Ba2Mg17 (space group #166), substitutional calcium on the barium site (CaBa), 1 in 4 / AM05 / density of states within about 0.4 eV of the Fermi level 0.504 states/eV per atom
ordered MnAs0.5Sb0.5 (space group #187), (11-20) surface plane, 3.7 Å film / HSE06 hybrid DFT / net magnetic moment 2.0 μB/atom
CsNa2AgO2 (space group #69) / HSE06 hybrid DFT / median energy of the optical transitions 7.010 eV
K2CaBr4, (100) film, about 12 Å thick (on the ordered crystal's own axes), with I for the outermost Br / r2SCAN meta-GGA / calculated smallest direct gap 4.576 eV
Ga3NAsSb (space group #44), (1 0 0) surface plane, 3.7 Å film / r2SCAN meta-GGA / mean distance to the nearest neighbour 2.179 Å / distance between the film's outermost nuclei 4.000 Å / shortest distance between two atoms 1.842 Å
Ru2GeSn (space group P4/mmm), (110) surface, 6.5 Å film / v2-sregTM / density of states within about 0.2 eV of the Fermi level 0.674 states/eV per atom
V3Mo5N8 (space group #164), substitutional boron on the nitrogen site (B_N) (next to 3 Mo and 3 V), 1 in 16 / optB88-vdW / density of states within about 0.4 eV of the Fermi level 0.474 states/eV per atom
BaSrAu2As2 (space group I-4m2) / r2SCAN meta-GGA / lattice constant a 4.493 Å / lattice constant c 15.77 Å / density 8.018 g/cm³ / mean distance to the nearest neighbour 2.864 Å / mean distance from As to its 3 nearest neighbours 2.583 Å
ε-InSe (space group #187), substitutional copper on the indium site (CuIn) (site 2 of 2), 1 in 16 / r²SCAN+rVV10 / lattice constant a 4.036 Å / lattice constant c 16.32 Å / mean distance from the doped site to its 4 nearest neighbours 2.412 Å / change in volume per atom -2.265 %
HfPt2S2Se4 (space group C2/m), sheet, 2 layers / rev-vdW-DF2 / ionization energy 5.5 eV
CuSiO3 (space group #51), substitutional aluminum on the silicon site (AlSi), 12.5% Al / HSE06 hybrid DFT (remark: not the ground state) / calculated widest gap near the Fermi level 2.936 eV / calculated gap between filled and empty levels 0.000 eV / net spin moment of the cell 7 μB / largest spin moment on one atom 0.765 μB; vs expt.: undoped CuSiO3 (dehydrated dioptase, R-3): band gap 3.52 eV (powder, 300 K, UV-VIS reflectance)
KAuBr3 (space group #12), (1 0 0) surface plane, 21.5 Å film / vdW-DF3-opt2 (remark: doubtful: it includes the strain energy of another functional's geometry) / surface energy 0.2 J/m2
Hf4SiN3 (space group #194), neutral carbon interstitial (C_i), 48-atom cell / r²SCAN+SOC / density of states within about 0.4 eV of the Fermi level 0.296 states/eV per atom
ZnB4O7 (space group #63), substitutional aluminum on the boron site (AlB) (site 1 of 2), 1 in 16 / HSE06 hybrid DFT / calculated widest gap near the Fermi level 7.375 eV / calculated gap between filled and empty levels 7.375 eV
CuZnGaS3 (space group #8) / DFT (PBEsol) (remark: doubtful) / mean electronic relative permittivity 8.034 / long-wavelength refractive index (mean over directions) 2.834
Nb2Ru2Au (space group #127), substitutional platinum on the gold site (PtAu), 1 in 6 / r2SCAN meta-GGA / substitution energy -0.6 eV